First-principles data

Calculations on La2ZnSb4 in P-4m2 with PBEsol yield a V/N of 27.6 A^3/atom.

With LDA, we obtain for Li4ZrS4 in I-42m a mh* (harmonic average over directions) of 1.407 m_0.

With rev-vdW-DF2, we obtain for V2CSb in P6_3/mmc an average DOS within approximately ±0.2 eV of the Fermi level of 1.042 states/eV per atom.

With PBEsol, we obtain for Sn5Cd2Se3Te4 in Imm2 an average DOS within approximately ±0.4 eV of the Fermi level of 0.193 states/eV per atom.

Calculations on fcc cobalt with r2SCAN yield a second-order elastic constant C12 of 177.5 GPa, a second-order elastic constant C44 of 168.8 GPa, a highest spin moment of any atom of 1.877 Bohr magnetons, a νH of 0.283, an isotropic aggregate VP of 6.312 km s⁻¹ and a S-wave velocity of the polycrystalline material of 3.470 km s⁻¹. In experiments on it, the C12 is 160 GPa (298 K), the C44 is 92 GPa (298 K) and the Poisson's ratio is 0.337 (β (fcc), 298 K). In experiments on Co (P63/mmc), the transverse speed of sound is 3.04 km/s. In experiments on Co (cubic close-packed (fcc), nanocrystalline, Fm-3m), the ordered moment is 1.8 μB (film, 21.6 nm, for Co, 300 K, SQUID magnetometry). In experiments on Co (hcp, P63/mmc), the longitudinal speed of sound is 5730 m/s (293 K).

With HSE06+D3(BJ), we obtain for C26H26I2N2S3 in P-1 a computed Eg (direct) of 1.520 eV.

Calculations on FePd2Co2Pt4 in Cm with PET-OMat-S (machine-learned potential) yield a Hill shear modulus of 76.24 GPa, a polycrystalline Young's modulus (Hill) of 194.6 GPa, a νH of 0.276, an isotropic aggregate VP of 4.040 km s⁻¹, a S-wave velocity of the polycrystalline material of 2.248 km s⁻¹ and a Debye characteristic temperature from elastic data of 307.3 K.

With r2SCAN+D3(BJ), we obtain for TaTi3Se6Te2 in P-6m2 (constrained to the TaMo3Se6Te2 lattice) an average DOS within approximately ±0.4 eV of the Fermi level of 0.500 states/eV per atom.

With HSE06+BSE, we obtain for PbSrPBr in R3m a 50th-percentile optical transition energy of 3.966 eV.

With PBEsol+SOC, we obtain for WPtNi6 in P4/mmm an average DOS within approximately ±0.2 eV of the Fermi level of 0.819 states/eV per atom.

Calculations on Nb3Au in P4/nmm with r2SCAN yield a crystal density of 11.06 g/cc, an average nearest-neighbor distance ⟨dNN⟩ of 2.837 angstrom, an a-axis length of 3.357 angstrom, a lattice constant c of 12.68 angstrom and a ⟨dNN⟩ (Au site, 14-fold coordination) of 3.029 angstrom.

With PBEsol, we obtain for TaVW2 in Fm-3m a computed band gap of 0.00 eV.

Calculations on TiIr2 in Pnma with HSE06 yield a wavenumber of the lowest-lying optical phonon at the Brillouin zone centre (negative if imaginary) of 58.84 cm⁻¹.

With rSCAN, we obtain for Ga2SeS in P-3m1 a computed band gap of 1.72 eV.

Calculations on NaSrRhF6 in P312 (+1.6% isotropic strain within the (0001) plane) with TPSS yield a computed band gap of 2.43 eV.

With r2SCAN, we obtain for CsGeH in P2_1/m (remark: without LO-TO splitting) a highest Γ-point phonon frequency of 1769 cm⁻¹.